Simulation summary

MoWS2Se2 [P3m1] | GFN1-xTB (tight binding) (remark: doubtful: it relaxed to a cell whose proportions differ from the given one's by over 8%) | calculated widest gap near the Fermi level 0.910 eV | calculated gap between filled and empty levels 0.910 eV [experimental value: MoWS2Se2 (alloy, P63/mmc): optical gap = 1.74 eV (nanostructure, UV-Vis absorbance)]
AlGaSe3 [R32] | DFT (PBEsol) | energy of formation -0.6 eV per atom
PtTe [R-3m] | rev-vdW-DF2 | density of states within about 0.2 eV of the Fermi level 0.485 states/eV per atom | mean Fermi velocity 8.182 10⁵ m/s
MoW2S6, neutral W-site vacancy (site 2 of 2) in a sheet, 27-atom cell, from the pure elements | revPBE (remark: doubtful: it includes the strain energy of another functional's geometry) | defect formation energy 6.7 eV
SnAlNb6 [Pm-3] | DFT (LDA) | calculated band gap 0.0 eV
tetragonal LaC2 [I4/mmm], (001)-oriented surface, 16.3 Å film | PBE+D3(BJ) (remark: doubtful: it includes the strain energy of another functional's geometry) | surface energy 1.1 J/m²
ZnAu [P63/mmc], (10-10)-oriented surface, 10.5 Å film | PBEsol+D3(BJ) | work function 4.3 eV
HgPbS2 [R3m], (11-20)-oriented surface, 8.2 Å film | LAK | ionization potential 5.4 eV